{"formula": "monoclinic Ce(SH)2Br", "sg": "P21/m", "xc": "r²SCAN", "average volume per atom [Å³ per atom]": 20}
{"formula": "orthorhombic CsK2MgBr5", "sg": "Immm", "xc": "r2SCAN+rVV10", "average volume per atom [Å³ per atom]": 34}
{"formula": "SrPd2InSn", "sg": "P21/m", "xc": "r²SCAN", "average volume per atom [Å³ per atom]": 23}
{"formula": "rhombohedral ordered Rb0.5Na0.5GaH4", "sg": "R-3", "xc": "r²SCAN", "average volume per atom [Å³ per atom]": 15}
{"formula": "tetragonal MnRh2Ir", "sg": "P4/mmm", "xc": "r²SCAN", "average volume per atom [Å³ per atom]": 14}
{"formula": "Y2Ni15Ir2", "sg": "R-3m", "xc": "r²SCAN", "average volume per atom [Å³ per atom]": 13}
{"formula": "RbSc2InS4", "sg": "P-6m2", "xc": "r²SCAN", "average volume per atom [Å³ per atom]": 23}
{"formula": "rhombohedral SiB6", "sg": "R-3m", "xc": "r²SCAN", "average volume per atom [Å³ per atom]": 9, "experiment": "SiB6 (Pm-3m): volume = 10.06 Å³/atom (diffraction)"}
{"formula": "RbNa2AcBr6", "sg": "R3", "xc": "r2SCAN+rVV10", "average volume per atom [Å³ per atom]": 35}
{"formula": "Ba4Si2Te5Se3", "sg": "P1", "xc": "r2SCAN+rVV10", "average volume per atom [Å³ per atom]": 34}
{"formula": "tetragonal LiTl3O4", "sg": "I-42m", "xc": "r²SCAN", "average volume per atom [Å³ per atom]": 16}
{"formula": "La2Ag4In5", "sg": "Immm", "xc": "r²SCAN", "average volume per atom [Å³ per atom]": 24}
{"formula": "rhombohedral YZr2Cu9", "sg": "R-3m", "xc": "r²SCAN", "average volume per atom [Å³ per atom]": 15}
{"formula": "monoclinic K3YPu2Te6", "sg": "C2/m", "xc": "r2SCAN+rVV10", "average volume per atom [Å³ per atom]": 36}
{"formula": "tetragonal MgTaPd14", "sg": "P4/mmm", "xc": "r²SCAN", "average volume per atom [Å³ per atom]": 15}
{"formula": "hexagonal Pd6ZnSb2", "sg": "P-62m", "xc": "r²SCAN", "average volume per atom [Å³ per atom]": 16}
{"formula": "trigonal Fe4CoIr7", "sg": "P-3m1", "xc": "r²SCAN", "average volume per atom [Å³ per atom]": 13}
{"formula": "C4H16CoN11O3", "sg": "C2/c", "xc": "r2SCAN+rVV10", "average volume per atom [Å³ per atom]": 8, "experiment": "volume = 8.48 Å³/atom (153 K, diffraction)"}
{"formula": "Y4Bi2N", "sg": "I4/mmm", "xc": "r2SCAN+rVV10", "average volume per atom [Å³ per atom]": 25}
{"formula": "triclinic C11H11N3O2S", "sg": "P-1", "xc": "r2SCAN+rVV10", "average volume per atom [Å³ per atom]": 10}
{"formula": "monoclinic La2Zr3Ge4", "sg": "P21/c", "xc": "r²SCAN", "average volume per atom [Å³ per atom]": 23}
{"formula": "rhombohedral Li2FePd3O8", "sg": "R-3m", "xc": "r²SCAN", "average volume per atom [Å³ per atom]": 11}
{"formula": "orthorhombic MgIrSn2", "sg": "Cmcm", "xc": "r²SCAN", "average volume per atom [Å³ per atom]": 20}
{"formula": "Co3InB", "sg": "Pm-3m", "xc": "r²SCAN", "average volume per atom [Å³ per atom]": 12}
{"formula": "SnSb2Te3", "sg": "P-3m1", "xc": "r2SCAN+rVV10", "average volume per atom [Å³ per atom]": 32}
{"formula": "triclinic Cs6Fe3Br14", "sg": "P1", "xc": "r2SCAN+U+rVV10", "average volume per atom [Å³ per atom]": 39}
{"formula": "triclinic Cu3Au7Al2", "sg": "P-1", "xc": "r²SCAN", "average volume per atom [Å³ per atom]": 16}
{"formula": "tetragonal MgPd9Sn2", "sg": "P4/mmm", "xc": "r²SCAN", "average volume per atom [Å³ per atom]": 16}
{"formula": "triclinic ordered Na1.5Li1.5MnCO7P", "sg": "P1", "xc": "r2SCAN+U", "average volume per atom [Å³ per atom]": 11}
{"formula": "tetragonal Mg2TaPt3", "sg": "P4/mmm", "xc": "r²SCAN", "average volume per atom [Å³ per atom]": 16}
{"formula": "monoclinic NaAgV2O4F4", "sg": "P2/c", "xc": "r²SCAN", "average volume per atom [Å³ per atom]": 12, "experiment": "volume = 12.42 Å³/atom (100 K, diffraction)"}
{"formula": "monoclinic C18H14N2S4", "sg": "P21/c", "xc": "r2SCAN+rVV10", "average volume per atom [Å³ per atom]": 11, "experiment": "volume = 11.28 Å³/atom (295 K, diffraction)"}